DFT results

a Pourbaix diagram (r²SCAN, with tabulated energies of ions and oxides) run on Mn2Ga5 (P4/mbm, tetragonal), pH: 7 finished: Gibbs free energy relative to the stable Pourbaix phases at 1.23 V and pH 7 = 4.93 eV per atom, proportion of atoms other than O and H forming aqueous or gaseous species at 1.23 V and pH 7 = 0.00 %, Pilling–Bedworth ratio for the O-containing solids formed at pH 7 and 1.23 V = 1.8